Computed values

At the Boltzmann equation in r2SCAN+U level, PbCr2TeO8 (Cmmm) (remark: without scattering by spins) shows a ratio of the best direction's lattice thermal conductivity to the worst's at 300 K by the Boltzmann equation in r2SCAN+U of 1.46, a lattice thermal conductivity in its worst direction at 300 K by the Boltzmann equation in r2SCAN+U of 17.50 W/(m K) and a mean lattice thermal conductivity in r2SCAN+U at 300 K of 21.4 W/(m K).
According to Boltzmann equation in r2SCAN+U, NiTi$_{2}$O$_{2}$(PO$_{4}$)$_{2}$ (P2$_{1}$/c) (remark: without scattering by spins) has a ratio of the best direction's lattice thermal conductivity to the worst's at 300 K by the Boltzmann equation in r2SCAN+U of 1.27, a lattice thermal conductivity in its worst direction at 300 K by the Boltzmann equation in r2SCAN+U of 5.47 W/(m K), a mean lattice thermal conductivity at 300 K by the Boltzmann equation in r2SCAN+U of 6.06 W/(m K) and a mean lattice thermal conductivity in r2SCAN+U at 300 K in grains of 20 nm of 2.83 W/(m K).
At the Boltzmann equation in r2SCAN+U level, NiTaO$_{3}$ (P$\bar{1}$) (remark: without scattering by spins) shows a ratio of the best direction's lattice thermal conductivity to the worst's at 300 K by the Boltzmann equation in r2SCAN+U of 1.24, a lattice thermal conductivity in its worst direction at 300 K by the Boltzmann equation in r2SCAN+U of 7.97 W/(m K) and a mean lattice thermal conductivity at 300 K by the Boltzmann equation in r2SCAN+U of 8.98 W/(m K).
At the Boltzmann equation in r2SCAN+U level, Zn$_{2}$CoTeO$_{6}$ (C2/c) (remark: without scattering by spins) shows a ratio of the best direction's lattice thermal conductivity to the worst's at 300 K by the Boltzmann equation in r2SCAN+U of 1.62, a lattice thermal conductivity in its worst direction at 300 K by the Boltzmann equation in r2SCAN+U of 8.16 W/(m K) and a mean lattice thermal conductivity in r2SCAN+U at 300 K of 11.03 W/(m K).
At the Boltzmann equation in r2SCAN+U level, Cr5(PO4)4 (P-1) (remark: without scattering by spins) shows a ratio of the best direction's lattice thermal conductivity to the worst's at 300 K by the Boltzmann equation in r2SCAN+U of 1.41, a lattice thermal conductivity in its worst direction at 300 K by the Boltzmann equation in r2SCAN+U of 2.89 W/(m K), a mean lattice thermal conductivity at 300 K by the Boltzmann equation in r2SCAN+U of 3.45 W/(m K) and a mean lattice thermal conductivity in r2SCAN+U at 300 K in grains of 50 nm of 2.4 W/(m K).
According to Boltzmann equation in r2SCAN+U, U$_{3}$O$_{7}$F (Amm2) (remark: without scattering by spins) has a ratio of the best direction's lattice thermal conductivity to the worst's at 300 K by the Boltzmann equation in r2SCAN+U of 2.76, a lattice thermal conductivity in its worst direction at 300 K by the Boltzmann equation in r2SCAN+U of 4.41 W/(m K) and a mean lattice thermal conductivity in r2SCAN+U at 300 K of 7.29 W/(m K).
According to Boltzmann equation in r2SCAN+U, ZnNi4O5 (C2/m) (remark: without scattering by spins) has a ratio of the best direction's lattice thermal conductivity to the worst's at 300 K by the Boltzmann equation in r2SCAN+U of 1.50, a lattice thermal conductivity in its worst direction at 300 K by the Boltzmann equation in r2SCAN+U of 15.21 W/(m K) and a mean lattice thermal conductivity in r2SCAN+U at 300 K of 19.3 W/(m K).
At the Boltzmann equation in r2SCAN+U level, Ti$_{2}$V$_{4}$O$_{9}$ (P$\bar{3}$c1) (remark: without scattering by spins) shows a ratio of the best direction's lattice thermal conductivity to the worst's at 300 K by the Boltzmann equation in r2SCAN+U of 1.09, a lattice thermal conductivity in its worst direction at 300 K by the Boltzmann equation in r2SCAN+U of 14.14 W/(m K) and a mean lattice thermal conductivity at 300 K by the Boltzmann equation in r2SCAN+U of 15.04 W/(m K).
At the Boltzmann equation in r2SCAN+U level, Mn$_{2}$TiO$_{4}$ (Pnma) (remark: without scattering by spins) shows a ratio of the best direction's lattice thermal conductivity to the worst's at 300 K by the Boltzmann equation in r2SCAN+U of 1.98, a lattice thermal conductivity in its worst direction at 300 K by the Boltzmann equation in r2SCAN+U of 1.37 W/(m K), a mean lattice thermal conductivity at 300 K by the Boltzmann equation in r2SCAN+U of 2.23 W/(m K) and a mean lattice thermal conductivity in r2SCAN+U at 300 K in grains of 50 nm of 1.8 W/(m K).
According to Boltzmann equation in r2SCAN+U, spinel Ni$_{2}$GeO$_{4}$ (remark: without scattering by spins) has a ratio of the best direction's lattice thermal conductivity to the worst's at 300 K by the Boltzmann equation in r2SCAN+U of 1.00, a lattice thermal conductivity in its worst direction at 300 K by the Boltzmann equation in r2SCAN+U of 37.18 W/(m K) and a mean lattice thermal conductivity at 300 K by the Boltzmann equation in r2SCAN+U of 37.18 W/(m K).
According to Boltzmann equation in r2SCAN+U, MnTi2O6 (C2/m) (remark: without scattering by spins) has a ratio of the best direction's lattice thermal conductivity to the worst's at 300 K by the Boltzmann equation in r2SCAN+U of 2.01, a lattice thermal conductivity in its worst direction at 300 K by the Boltzmann equation in r2SCAN+U of 9.37 W/(m K) and a mean lattice thermal conductivity in r2SCAN+U at 300 K of 14.31 W/(m K).
At the Boltzmann equation in r2SCAN+U level, SnVO$_{4}$ (Cmmm) (remark: without scattering by spins) shows a ratio of the best direction's lattice thermal conductivity to the worst's at 300 K by the Boltzmann equation in r2SCAN+U of 1.72, a lattice thermal conductivity in its worst direction at 300 K by the Boltzmann equation in r2SCAN+U of 16.48 W/(m K), a mean lattice thermal conductivity at 300 K by the Boltzmann equation in r2SCAN+U of 22.42 W/(m K) and a mean lattice thermal conductivity in r2SCAN+U at 300 K in grains of 20 nm of 9.22 W/(m K).
At the Boltzmann equation in r2SCAN+U level, wolframite-type MnMoO$_{4}$ (remark: without scattering by spins) shows a ratio of the best direction's lattice thermal conductivity to the worst's at 300 K by the Boltzmann equation in r2SCAN+U of 2.60, a lattice thermal conductivity in its worst direction at 300 K by the Boltzmann equation in r2SCAN+U of 2.73 W/(m K), a mean lattice thermal conductivity at 300 K by the Boltzmann equation in r2SCAN+U of 4.77 W/(m K) and a mean lattice thermal conductivity in r2SCAN+U at 300 K in grains of 20 nm of 2.9 W/(m K).
According to Boltzmann equation in r2SCAN+U, FePO$_{4}$·H$_{2}$O (C2/c) (remark: without scattering by spins) has a ratio of the best direction's lattice thermal conductivity to the worst's at 300 K by the Boltzmann equation in r2SCAN+U of 1.65, a lattice thermal conductivity in its worst direction at 300 K by the Boltzmann equation in r2SCAN+U of 4.17 W/(m K) and a mean lattice thermal conductivity in r2SCAN+U at 300 K of 5.81 W/(m K).
According to Boltzmann equation in r2SCAN+U, CuGeO3 (P21/c) (remark: without scattering by spins) has a ratio of the best direction's lattice thermal conductivity to the worst's at 300 K by the Boltzmann equation in r2SCAN+U of 1.52, a lattice thermal conductivity in its worst direction at 300 K by the Boltzmann equation in r2SCAN+U of 9.63 W/(m K) and a mean lattice thermal conductivity in r2SCAN+U at 300 K of 11.62 W/(m K).
At the Boltzmann equation in r2SCAN+U level, NaNi$_{2}$IO$_{6}$ (R3) (remark: without scattering by spins) shows a ratio of the best direction's lattice thermal conductivity to the worst's at 300 K by the Boltzmann equation in r2SCAN+U of 1.17, a lattice thermal conductivity in its worst direction at 300 K by the Boltzmann equation in r2SCAN+U of 6.19 W/(m K) and a mean lattice thermal conductivity in r2SCAN+U at 300 K of 6.90 W/(m K).
According to Boltzmann equation in r2SCAN+U, NiAsO$_{3}$ (P1) (remark: without scattering by spins) has a ratio of the best direction's lattice thermal conductivity to the worst's at 300 K by the Boltzmann equation in r2SCAN+U of 2.26, a lattice thermal conductivity in its worst direction at 300 K by the Boltzmann equation in r2SCAN+U of 4.02 W/(m K) and a mean lattice thermal conductivity in r2SCAN+U at 300 K of 6.60 W/(m K).
According to Boltzmann equation in r2SCAN+U, Cu$_{5}$V$_{2}$O$_{10}$ (P$\bar{1}$) (remark: without scattering by spins) has a ratio of the best direction's lattice thermal conductivity to the worst's at 300 K by the Boltzmann equation in r2SCAN+U of 2.00, a lattice thermal conductivity in its worst direction at 300 K by the Boltzmann equation in r2SCAN+U of 1.52 W/(m K), a mean lattice thermal conductivity at 300 K by the Boltzmann equation in r2SCAN+U of 2.15 W/(m K) and a mean lattice thermal conductivity in r2SCAN+U at 300 K in grains of 50 nm of 1.7 W/(m K).
At the Boltzmann equation in r2SCAN+U level, scheelite-type SrMoO$_{4}$ (I4$_{1}$/a) shows a ratio of the best direction's lattice thermal conductivity to the worst's at 300 K by the Boltzmann equation in r2SCAN+U of 1.17, a lattice thermal conductivity in its worst direction at 300 K by the Boltzmann equation in r2SCAN+U of 3.34 W/(m K), a mean width of the phonons, as a share of their frequency, in r2SCAN+U at 300 K of 2.1 % and a mean lattice thermal conductivity at 300 K by the Boltzmann equation in r2SCAN+U of 3.71 W/(m K). As measured, SrMoO4 (I41/a) has a thermal conductivity of 4.2 W/(m K) (in the basal plane, 300 K).
At the Boltzmann equation in r2SCAN+U level, CuCr$_{2}$O$_{4}$ (I4$_{1}$/amd) (remark: without scattering by spins) shows a ratio of the best direction's lattice thermal conductivity to the worst's at 300 K by the Boltzmann equation in r2SCAN+U of 1.13, a lattice thermal conductivity in its worst direction at 300 K by the Boltzmann equation in r2SCAN+U of 6.04 W/(m K) and a mean lattice thermal conductivity in r2SCAN+U at 300 K of 6.56 W/(m K).
According to Boltzmann equation in r2SCAN+U, MgNi$_{2}$F$_{6}$ (P$\bar{3}$1m) (remark: without scattering by spins) has a ratio of the best direction's lattice thermal conductivity to the worst's at 300 K by the Boltzmann equation in r2SCAN+U of 1.24, a lattice thermal conductivity in its worst direction at 300 K by the Boltzmann equation in r2SCAN+U of 9.64 W/(m K) and a mean lattice thermal conductivity at 300 K by the Boltzmann equation in r2SCAN+U of 11.16 W/(m K).
At the Boltzmann equation in r2SCAN+U level, CoTi2O5 (Cmcm) (remark: without scattering by spins) shows a ratio of the best direction's lattice thermal conductivity to the worst's at 300 K by the Boltzmann equation in r2SCAN+U of 1.12, a lattice thermal conductivity in its worst direction at 300 K by the Boltzmann equation in r2SCAN+U of 8.32 W/(m K) and a mean lattice thermal conductivity in r2SCAN+U at 300 K of 8.70 W/(m K). When CoTi2O5 (Cmcm) is measured, the thermal conductivity is 3.045 W/(m K) (polycrystal, 295 K, transient plane source).
According to Boltzmann equation in r2SCAN+U, MgVO3 (Cmcm) (remark: without scattering by spins) has a ratio of the best direction's lattice thermal conductivity to the worst's at 300 K by the Boltzmann equation in r2SCAN+U of 1.31, a lattice thermal conductivity in its worst direction at 300 K by the Boltzmann equation in r2SCAN+U of 10.37 W/(m K), a mean lattice thermal conductivity at 300 K by the Boltzmann equation in r2SCAN+U of 12.31 W/(m K) and a mean lattice thermal conductivity in r2SCAN+U at 300 K in grains of 50 nm of 6.3 W/(m K).
According to Boltzmann equation in r2SCAN+U, NiTaO$_{4}$ (I4$_{1}$md) (remark: without scattering by spins) has a ratio of the best direction's lattice thermal conductivity to the worst's at 300 K by the Boltzmann equation in r2SCAN+U of 1.30, a lattice thermal conductivity in its worst direction at 300 K by the Boltzmann equation in r2SCAN+U of 7.71 W/(m K) and a mean lattice thermal conductivity in r2SCAN+U at 300 K of 8.50 W/(m K).